Calculations on Be in P63/mmc (under biaxial strain of +1.5% in the (10-10) plane) with PBEsol yield an electronic DOS in a window of about ±0.2 eV centered on the Fermi energy of 0.062 states/eV per atom, a directionally averaged bare plasma frequency of 5.471 eV, a direction-averaged resistivity scaling figure of merit (ρ_0λ) of 20.51 10⁻¹⁶ Ω m², a ΔE vs. the undeformed cell of 3.582 meV/atom and a mean in-plane stress σ_∥ (positive = tensile) of 4.815 GPa.
Calculations on AlCu in P63/mmc with PW91 yield an electronic DOS in a window of about ±0.2 eV centered on the Fermi energy of 0.404 states/eV per atom and an avg. Fermi velocity v_F of 10.12 10⁵ m/s.
With PBEsol, we obtain for WMoNSi in Pmm2 (on the lattice of WMoCSi) an electronic DOS in a window of about ±0.2 eV centered on the Fermi energy of 0.453 states/eV per atom, an avg. Fermi velocity v_F of 4.000 10⁵ m/s, a directionally averaged bare plasma frequency of 4.297 eV and a direction-averaged resistivity scaling figure of merit (ρ_0λ) of 12.65 10⁻¹⁶ Ω m².
With revPBE, we obtain for V3Co in Pm-3n (remark: doubtful) an electronic DOS in a window of about ±0.2 eV centered on the Fermi energy of 0.755 states/eV per atom.
Calculations on B1 HfN with LDA yield an electronic DOS in a window of about ±0.2 eV centered on the Fermi energy of 0.293 states/eV per atom and an avg. Fermi velocity v_F of 11.24 10⁵ m/s.
Calculations on HfRuTi2N4 in P4mm (using the HfZrTi2N4 cell parameters) with PBE yield an electronic DOS in a window of about ±0.2 eV centered on the Fermi energy of 0.592 states/eV per atom.
With LDA, we obtain for BaNi2P2 in I4/mmm an electronic DOS in a window of about ±0.2 eV centered on the Fermi energy of 0.727 states/eV per atom.
With PBEsol, we obtain for B2 ZrRu in Pm-3m (4 GPa) an electronic DOS in a window of about ±0.2 eV centered on the Fermi energy of 0.304 states/eV per atom, an avg. Fermi velocity v_F of 7.159 10⁵ m/s, a directionally averaged bare plasma frequency of 5.123 eV and a direction-averaged resistivity scaling figure of merit (ρ_0λ) of 14.97 10⁻¹⁶ Ω m².
Calculations on B2 CoAl with BLYP yield an electronic DOS in a window of about ±0.2 eV centered on the Fermi energy of 0.463 states/eV per atom, a directionally averaged bare plasma frequency of 3.981 eV and a direction-averaged resistivity scaling figure of merit (ρ_0λ) of 16.96 10⁻¹⁶ Ω m².
With revPBE, we obtain for MgCNi3 in Pm-3m an electronic DOS in a window of about ±0.2 eV centered on the Fermi energy of 0.918 states/eV per atom.
With optB86b-vdW, we obtain for WTaN2 in P3m1 an electronic DOS in a window of about ±0.2 eV centered on the Fermi energy of 0.765 states/eV per atom and an avg. Fermi velocity v_F of 2.561 10⁵ m/s.
In the lab, Na (Im-3m) at ambient pressure shows a plasma energy of 5.7 eV (by fitting optical data). Calculations on body-centered cubic Na (4 GPa) with r2SCAN yield an electronic DOS in a window of about ±0.2 eV centered on the Fermi energy of 0.377 states/eV per atom, an avg. Fermi velocity v_F of 11.87 10⁵ m/s, a directionally averaged bare plasma frequency of 6.990 eV and a direction-averaged resistivity scaling figure of merit (ρ_0λ) of 11.65 10⁻¹⁶ Ω m².
Calculations on ScCu2 in I4/mmm with r2SCAN yield an electronic DOS in a window of about ±0.2 eV centered on the Fermi energy of 0.354 states/eV per atom and an avg. Fermi velocity v_F of 5.331 10⁵ m/s.
Calculations on CsCl-type CaPd with r2SCAN (remark: doubtful: the k-mesh, or the interpolation on it, may be too coarse) yield an electronic DOS in a window of about ±0.2 eV centered on the Fermi energy of 0.347 states/eV per atom and an avg. Fermi velocity v_F of 7.082 10⁵ m/s.
Calculations on C15 LaRu2 with PBEsol yield an electronic DOS in a window of about ±0.2 eV centered on the Fermi energy of 1.276 states/eV per atom, an elastic stiffness coefficient c11 of 156.3 GPa, an elastic stiffness coefficient c12 of 164.9 GPa and an elastic stiffness coefficient c44 of 10.28 GPa.
With WC+SOC, we obtain for TiTaC2 in R-3m an electronic DOS in a window of about ±0.2 eV centered on the Fermi energy of 0.295 states/eV per atom and an avg. Fermi velocity v_F of 6.704 10⁵ m/s.